Computed values

Compound & Space group & System & Theory & Computed direct gap Eg,dir [eV] & expt. \\
\hline
Rb₂ZrBr₆ & I4/m & - & B1WC & 3.917 & - \\
GaAl3N4 & Amm2 & -1% uniaxial strain along [100] & r2SCAN-L & 3.539 & Al0.75Ga0.25N (alloy, wurtzite, P63mc): band gap = 5.25 eV (film, 300 K, deep-UV photoluminescence) \\